Ca2CdN2 (I4/mmm) | DFT-r2SCAN | ω_max(Γ) without LO-TO splitting: 599 cm^-1 | lowest optic-mode frequency ω_opt,min: 122 cm^-1 | root-mean-square vibrational frequency: 276 cm^-1
BaC4O4 (I4/mcm, no. 140) | r2SCAN+rVV10 | ω_max(Γ) without LO-TO splitting: 1823 cm^-1 | Raman scattering efficiency of the strongest peak in the 120–400 cm⁻¹ range: 293.6 10⁻⁹ per cm and steradian | integrated intensity of the strongest Raman peak between 120 and 400 cm⁻¹ relative to the whole spectrum: 29 % | differential Raman cross-section per unit volume summed over all non-LO lines between 120 and 400 cm⁻¹: 681.0 10⁻⁹ per cm and steradian
Sc5CO5 (C2/m) | DFT-r2SCAN | ω_max(Γ) without LO-TO splitting: 650 cm^-1
yttrium scandium oxide Y3ScO6 (R-3, no. 148) | DFT-r2SCAN | ω_max(Γ) without LO-TO splitting: 636 cm^-1 | frequency of the most intense Raman mode in the 120–400 cm⁻¹ range: 340 cm^-1 | Raman scattering efficiency of the strongest peak in the 120–400 cm⁻¹ range: 63.7 10⁻⁹ per cm and steradian | integrated intensity of the strongest Raman peak between 120 and 400 cm⁻¹ relative to the whole spectrum: 22 % | differential Raman cross-section per unit volume summed over all non-LO lines between 120 and 400 cm⁻¹: 210.9 10⁻⁹ per cm and steradian
yttrium copper germanide YCu2Ge2 (I4/mmm, no. 139) | DFT-r2SCAN | ω_max(Γ) without LO-TO splitting: 262 cm^-1 | lowest optic-mode frequency ω_opt,min: 65 cm^-1 | frequency ω for in-phase motion of yttrium and its periodic copies: 120.5 cm^-1
sodium tin oxide Na2Sn4O9 (P-3c1, no. 165) | DFT-r2SCAN | ω_max(Γ) without LO-TO splitting: 740 cm^-1 | frequency of the most intense Raman mode in the 120–400 cm⁻¹ range: 355 cm^-1 | Raman scattering efficiency of the strongest peak in the 120–400 cm⁻¹ range: 87.2 10⁻⁹ per cm and steradian | integrated intensity of the strongest Raman peak between 120 and 400 cm⁻¹ relative to the whole spectrum: 21 % | differential Raman cross-section per unit volume summed over all non-LO lines between 120 and 400 cm⁻¹: 162.9 10⁻⁹ per cm and steradian
calcium iron chloride CaFe2Cl8 (C2/c, no. 15) | r2SCAN+U+rVV10 | ω_max(Γ) without LO-TO splitting: 421 cm^-1 | relative contribution of the strongest band to the total infrared intensity: 16 % | IIR of the most intense line: 269 km/mol per formula unit | total integrated infrared absorption intensity per unit volume: 5.46 km/mol per Å³ | frequency ω of the phonon with the highest infrared intensity: 365 cm^-1
AlAsO4 (I-4, no. 82) | DFT-r2SCAN | ω_max(Γ) without LO-TO splitting: 978 cm^-1 | frequency of the most intense Raman mode in the 120–400 cm⁻¹ range: 360 cm^-1 | Raman scattering efficiency of the strongest peak in the 120–400 cm⁻¹ range: 102.9 10⁻⁹ per cm and steradian | integrated intensity of the strongest Raman peak between 120 and 400 cm⁻¹ relative to the whole spectrum: 50 % | differential Raman cross-section per unit volume summed over all non-LO lines between 120 and 400 cm⁻¹: 142.5 10⁻⁹ per cm and steradian
Sr-Pt-Cd compound Sr3Pt4Cd7 (C2/m, no. 12) | DFT-r2SCAN | ω_max(Γ) without LO-TO splitting: 160 cm^-1 | lowest optic-mode frequency ω_opt,min: 41 cm^-1 | frequency ω for in-phase motion of strontium and its periodic copies: 108 cm^-1
silver chromium oxide AgCr3O8 (C2/m, no. 12) | r2SCAN+U+rVV10 | ω_max(Γ) without LO-TO splitting: 985 cm^-1 | relative contribution of the strongest band to the total infrared intensity: 39 % | IIR of the most intense line: 4098 km/mol per formula unit | total integrated infrared absorption intensity per unit volume: 68.11 km/mol per Å³ | frequency ω of the phonon with the highest infrared intensity: 793 cm^-1
BeHCl (Immm) | r2SCAN+rVV10 | ω_max(Γ) without LO-TO splitting: 1767 cm^-1 | frequency of the most intense Raman mode in the 120–400 cm⁻¹ range: 326 cm^-1 | Raman scattering efficiency of the strongest peak in the 120–400 cm⁻¹ range: 49.1 10⁻⁹ per cm and steradian | integrated intensity of the strongest Raman peak between 120 and 400 cm⁻¹ relative to the whole spectrum: 16 % | differential Raman cross-section per unit volume summed over all non-LO lines between 120 and 400 cm⁻¹: 59.2 10⁻⁹ per cm and steradian
cesium gadolinium copper sulfide Cs2Gd4Cu4S9 (C2/m, no. 12) | DFT-r2SCAN | ω_max(Γ) without LO-TO splitting: 321 cm^-1 | relative contribution of the strongest band to the total infrared intensity: 22 % | IIR of the most intense line: 1393 km/mol per formula unit | total integrated infrared absorption intensity per unit volume: 14.38 km/mol per Å³ | frequency ω of the phonon with the highest infrared intensity: 213 cm^-1
SrRhBi2 (Cmcm) | DFT-r2SCAN | ω_max(Γ) without LO-TO splitting: 185 cm^-1 | lowest optic-mode frequency ω_opt,min: 20 cm^-1 | root-mean-square vibrational frequency: 101.8 cm^-1
K2Ga(CO3)(PO4) (P21/m, no. 11) | DFT-r2SCAN | ω_max(Γ) without LO-TO splitting: 1676 cm^-1 | frequency of the most intense Raman mode in the 120–400 cm⁻¹ range: 311 cm^-1 | Raman scattering efficiency of the strongest peak in the 120–400 cm⁻¹ range: 36.3 10⁻⁹ per cm and steradian | integrated intensity of the strongest Raman peak between 120 and 400 cm⁻¹ relative to the whole spectrum: 23 % | differential Raman cross-section per unit volume summed over all non-LO lines between 120 and 400 cm⁻¹: 80.6 10⁻⁹ per cm and steradian
Ba2Sr6MnTi7O24 (Cmm2, no. 35) | r2SCAN+U | ω_max(Γ) without LO-TO splitting: 824 cm^-1 | relative contribution of the strongest band to the total infrared intensity: 23 % | IIR of the most intense line: 18848 km/mol per formula unit | total integrated infrared absorption intensity per unit volume: 167.32 km/mol per Å³
lithium manganese chromium oxide Li2MnCrO4 (C2/c, no. 15) | DFT-r2SCAN | ω_max(Γ) without LO-TO splitting: 613 cm^-1 | relative contribution of the strongest band to the total infrared intensity: 15 % | IIR of the most intense line: 829 km/mol per formula unit | total integrated infrared absorption intensity per unit volume: 80.45 km/mol per Å³ | frequency ω of the phonon with the highest infrared intensity: 455 cm^-1
zircon-type ScVO4 | DFT-r2SCAN | ω_max(Γ) without LO-TO splitting: 938 cm^-1 | Raman scattering efficiency of the strongest peak in the 700–1400 cm⁻¹ range: 460.4 10⁻⁹ per cm and steradian | integrated intensity of the strongest Raman peak between 700 and 1400 cm⁻¹ relative to the whole spectrum: 22 % | differential Raman cross-section per unit volume summed over all non-LO lines between 700 and 1400 cm⁻¹: 925.4 10⁻⁹ per cm and steradian; vs observed: highest zone-centre phonon = 914.2 cm⁻¹ (powder, Raman)
strontium palladium arsenide SrPd2As2 (I4/mmm, no. 139) | DFT-r2SCAN | ω_max(Γ) without LO-TO splitting: 198 cm^-1 | lowest optic-mode frequency ω_opt,min: 35 cm^-1 | frequency ω for in-phase motion of strontium and its periodic copies: 110.6 cm^-1
cation-ordered rock-salt Li3NbO4 | DFT-r2SCAN | ω_max(Γ) without LO-TO splitting: 828 cm^-1 | frequency of the most intense Raman mode in the 700–1400 cm⁻¹ range: 828 cm^-1 | Raman scattering efficiency of the strongest peak in the 700–1400 cm⁻¹ range: 242.4 10⁻⁹ per cm and steradian | integrated intensity of the strongest Raman peak between 700 and 1400 cm⁻¹ relative to the whole spectrum: 36 % | differential Raman cross-section per unit volume summed over all non-LO lines between 700 and 1400 cm⁻¹: 321.8 10⁻⁹ per cm and steradian
SbSeI (Pnma, no. 62) | rev-vdW-DF2 | ω_max(Γ) without LO-TO splitting: 203 cm^-1; vs observed: SbSeI (Pnma): highest zone-centre phonon = 206 cm⁻¹ (film, Raman scattering)
LuYO2(O2) (Cm) | DFT-r2SCAN | ω_max(Γ) without LO-TO splitting: 909 cm^-1 | frequency of the most intense Raman mode in the 120–400 cm⁻¹ range: 366 cm^-1 | Raman scattering efficiency of the strongest peak in the 120–400 cm⁻¹ range: 101.4 10⁻⁹ per cm and steradian | integrated intensity of the strongest Raman peak between 120 and 400 cm⁻¹ relative to the whole spectrum: 11 % | differential Raman cross-section per unit volume summed over all non-LO lines between 120 and 400 cm⁻¹: 244.7 10⁻⁹ per cm and steradian
Ca-Cu-Al compound CaCu4Al8 (I4/mmm, no. 139) | DFT-r2SCAN | ω_max(Γ) without LO-TO splitting: 386 cm^-1 | lowest optic-mode frequency ω_opt,min: 87 cm^-1 | frequency ω for in-phase motion of calcium and its periodic copies: 211.6 cm^-1
orthorhombic CaTiO3 | DFT-r2SCAN | ω_max(Γ) without LO-TO splitting: 813 cm^-1 | frequency of the most intense Raman mode in the 120–400 cm⁻¹ range: 254 cm^-1 | Raman scattering efficiency of the strongest peak in the 120–400 cm⁻¹ range: 88.3 10⁻⁹ per cm and steradian | integrated intensity of the strongest Raman peak between 120 and 400 cm⁻¹ relative to the whole spectrum: 17 % | differential Raman cross-section per unit volume summed over all non-LO lines between 120 and 400 cm⁻¹: 290.8 10⁻⁹ per cm and steradian
Hf2Ni3P3 (Pnma) | DFT-r2SCAN | ω_max(Γ) without LO-TO splitting: 435 cm^-1 | lowest optic-mode frequency ω_opt,min: 67 cm^-1 | root-mean-square vibrational frequency: 249.7 cm^-1